Within PBE, CoIrAgCu (space group P3m1) (fixed RuIrAgCu cell) is found to have an average distance from each atom to its closest neighbor of 2.618 Å and a mean bond length between the Co site and its 12 nearest neighbours of 2.661 Å.
WReO6 (space group P4/mmm) was studied in PBEsol (remark: doubtful), where its enthalpy of formation equals -1.92 eV/atom.
Within HSE06@PBE, alpha-Si3N4 (space group P31c) (+1.5% biaxial strain in the (0001) plane, other dimensions held) is found to have a theoretical minimum direct band gap of 5.930 eV. Experiment gives unstrained Si3N4 (P31c) an optical gap of 5.6 eV (powder, diffuse reflectance edge).
Within PBEsol, ordered Mg0.5Zn0.5SiO3 (space group R3) (under uniaxial strain of -1.2% in the [11-20] direction) is found to have a V/N of 8.9 Å3/atom.
Within RPBE, ordered PbZr0.5Hf0.5O3 (space group P4mm) is found to have an electron effective mass of 0.33 m_e.
Within SCAN, K6MnTe4 (space group P63mc) (non-spin-polarized) (remark: doubtful: it includes the strain energy of another functional's geometry) is found to have an energy referenced to the solution from a ferromagnetic initial guess of 3721 meV per Mn atom.
Cr2Te3 (space group P-31c) (under biaxial strain of +1% in the (0001) plane) was studied in PBEsol, where its net spin moment equals 1.21 μ_B/atom. Experimentally, unstrained Cr2Te3 (P-31c) has a net moment of 0.8 μB/atom (from magnetisation measurements).
Within PBEsol, Ba2ZnSb2 (space group Ibam) is found to have a V/N of 34.6 Å3/atom. Measurements on Ba2ZnSb2 (Ibam) find a volume of 35.37 Å³/atom (200 K, diffraction).
Within PBE+D3(BJ), CuGaCl2Br2 (space group Cm) is found to have an enthalpy of formation of -0.79 eV/atom.
Within r2SCAN, α-MnS (space group Fm-3m) (remark: not the ground state) is found to have a density of states within about 0.2 eV of the Fermi energy of 0.109 states/eV per atom, a spin polarization near the Fermi level of 26.84 %, a Voigt–Reuss–Hill shear modulus of 44.42 GPa, an aggregate Young's modulus Y (VRH) of 111.9 GPa, a c11 of 133.6 GPa and a c12 of 49.72 GPa. In the lab, it shows a C11 of 143 GPa (NaCl structure) and a C12 of 74 GPa (NaCl structure).
CsCl-type TiRu (under uniaxial strain of -1.2% in the [110] direction) was studied in PBE, where its density of states within about 0.2 eV of the Fermi energy equals 0.257 states/eV per atom, its average Fermi velocity equals 7.083 10⁵ m/s, its strain energy per atom equals 1.810 meV/atom and its uniaxial stress (tension positive) equals -3.034 GPa.
ordered Mo0.5W0.5O2 (space group Pc) was studied in PBE, where its V/N equals 10.3 Å3/atom.
ordered AlP0.5As0.25Sb0.25 (space group Pmm2) was studied in GFN1-xTB (tight binding), where its lowest ω_opt(Γ) (< 0 if imaginary) equals 38.39 cm^-1.
Within HSE06@PBE, ordered KTa0.5Nb0.5O3 (space group Fm-3m) (P = 5 GPa) is found to have a theoretical E_gap of 3.76 eV. As measured, KTa0.5Nb0.5O3 (alloy) at ambient pressure has a band gap of 3.6 eV.
Within r2SCAN, ordered CoNiSi0.5Ge1.5 (space group Pm) is found to have an enthalpy of formation of -0.24 eV/atom.
Mg2ZnO3 (space group P-3m1) was studied in PBE, where its average ε∞ equals 3.726, its long-wavelength refractive index n∞ averaged over polarisation directions equals 1.930 and its optical birefringence (extraordinary minus ordinary) equals -0.018.
Within GFN1-xTB (tight binding), ordered Sn0.5Ge0.5 (space group P63/mmc) (remark: doubtful: it relaxed to a cell whose proportions differ from the given one's by over 8%) is found to have a Voigt–Reuss–Hill shear modulus of 35.21 GPa, an aggregate Young's modulus Y (VRH) of 94.36 GPa, an energy relative to the P3m1 phase of -198.6 meV/atom, a polycrystalline Poisson's ratio ν (Hill average) of 0.340, a longitudinal sound speed in the polycrystalline material of 4.421 km s⁻¹ and a transverse acoustic velocity vT in polycrystalline form of 2.177 km s⁻¹.
CoPd2Si6 (space group P-3m1) was studied in rSCAN, where its density of states within about 0.2 eV of the Fermi energy equals 0.181 states/eV per atom.
TiSn3S7Se (space group P3m1) was studied in PBEsol (remark: doubtful: it includes the strain energy of another functional's geometry), where its enthalpy of formation equals -0.59 eV/atom.
ordered W0.25Mo0.75O3 (space group Pm) (under biaxial strain of -1.5% in the (001) plane, other dimensions fixed) was studied in rev-vdW-DF2, where its electron effective mass equals 0.74 m_e.
Within MACE-MPA-0 (machine-learned potential), TiSi5C6 (space group P3m1) is found to have a V/N of 11.0 Å3/atom.
HfNb5CN5 (space group P3m1) was studied in TPSS, where its density of states within about 0.4 eV of the Fermi energy equals 0.388 states/eV per atom.
Within PBE, CdSbAlS4 (space group I-4) is found to have a mh* (harmonic average over directions) of 0.739 m_e.
Within PET-OMat-S (machine-learned potential), NbW4 (space group R-3m) is found to have a V/N of 16.5 Å3/atom.